First-principles data

Formula	Space group	System	Theory	V/N [Å³ per atom]	observed
InNa	Fd-3m, no. 227	-	PBEsol	24.6	volume 24.63 Å³/atom (diffraction)
Al$_2$SSe	R3m, no. 160	R3m order with 17% unlike pairs	PET-OMAD-S+D3(BJ) (machine-learned potential)	21.8	-
BInN$_3$Sc	P3m1, no. 156	-	PET-MAD-S 1.6 (machine-learned potential)	9.9	-
N$_6$Nb$_5$Zr	C2/m, no. 12	-	PBEsol	10.7	-